monoclinic NbOBr2Cl [C2] by evGW0 from r2SCAN -> minimum vertical QP gap in eigenvalue-only self-consistent GW with fixed W (evGW0) 4.36 eV
tetragonal NaInS2 [I-42d] by evGW0 from r2SCAN -> minimum vertical QP gap in eigenvalue-only self-consistent GW with fixed W (evGW0) 3.86 eV
SrAg2GeS4 [I222] by evGW0 from r2SCAN -> minimum vertical QP gap in eigenvalue-only self-consistent GW with fixed W (evGW0) 2.09 eV
hexagonal InAlO3 [P6_3/mmc] by evGW0 from r2SCAN -> minimum vertical QP gap in eigenvalue-only self-consistent GW with fixed W (evGW0) 5.44 eV
tetragonal Mg3Zr2O7 [I4/mmm] by evGW0 from r2SCAN -> minimum vertical QP gap in eigenvalue-only self-consistent GW with fixed W (evGW0) 3.31 eV
triclinic K2(NO2)(NO3) [P1] by evGW0 from r2SCAN -> minimum vertical QP gap in eigenvalue-only self-consistent GW with fixed W (evGW0) 7.76 eV
orthorhombic Mg2GeS4 [Pnma] by evGW0 from r2SCAN -> minimum vertical QP gap in eigenvalue-only self-consistent GW with fixed W (evGW0) 4.56 eV
monoclinic MgP4 [P2_1/c] by evGW0 from r2SCAN -> minimum vertical QP gap in eigenvalue-only self-consistent GW with fixed W (evGW0) 1.54 eV
orthorhombic Zn3MoN4 [Pmn2_1] by evGW0 from r2SCAN -> minimum vertical QP gap in eigenvalue-only self-consistent GW with fixed W (evGW0) 3.78 eV
tetragonal BaGaAlSe4 [P4/nbm] by evGW0 from r2SCAN -> minimum vertical QP gap in eigenvalue-only self-consistent GW with fixed W (evGW0) 4.13 eV
tetragonal Ag2MgGeTe4 [I-4] by evGW0 from r2SCAN -> minimum vertical QP gap in eigenvalue-only self-consistent GW with fixed W (evGW0) 1.31 eV
orthorhombic Sr2MgP2 [Cmc2_1] by evGW0 from r2SCAN -> minimum vertical QP gap in eigenvalue-only self-consistent GW with fixed W (evGW0) 2.69 eV
rhombohedral AuInO2 [R-3m] by evGW0 from r2SCAN -> minimum vertical QP gap in eigenvalue-only self-consistent GW with fixed W (evGW0) 2.85 eV
SmSI-type HfNCl by evGW0 from r2SCAN -> minimum vertical QP gap in eigenvalue-only self-consistent GW with fixed W (evGW0) 4.03 eV; vs experiment: smallest direct gap = 4.0 eV (powder, optical spectroscopy)
tetragonal K3Mg2Cl7 [I4/mmm] by evGW0 from r2SCAN -> minimum vertical QP gap in eigenvalue-only self-consistent GW with fixed W (evGW0) 9.01 eV
β-HfNBr [R-3m] by evGW0 from r2SCAN -> minimum vertical QP gap in eigenvalue-only self-consistent GW with fixed W (evGW0) 3.81 eV